Computed values

When orthorhombic BiNbO$_{4}$ (#36) is calculated with HISS, the atomic volume is 13.7 Å³ per atom. When BiNbO4 (P-1) is measured, the volume is 13.55 Å³/atom (diffraction). When monoclinic ordered In$_{0.25}$Ga$_{0.25}$Al$_{0.5}$As$_{0.5}$Sb$_{0.5}$ (#3) is calculated with DFT-r2SCAN, the formation enthalpy is -0.34 eV/atom. We ran DFT (LDA) on tetragonal V$_{4}$CrFe (#123) ((001) in-plane biaxial strain of +1%) and found that its electronic DOS in a window of about ±0.2 eV centered on the Fermi energy is 0.668 states/eV per atom, its strain energy is 3.204 meV/atom and its mean biaxial stress (tension positive) is 4.578 GPa. We ran DFT-PBEsol on Al4GeO8 (C2/m) (+2% uniaxial strain along [100]) and found that its static dielectric constant is 8.8.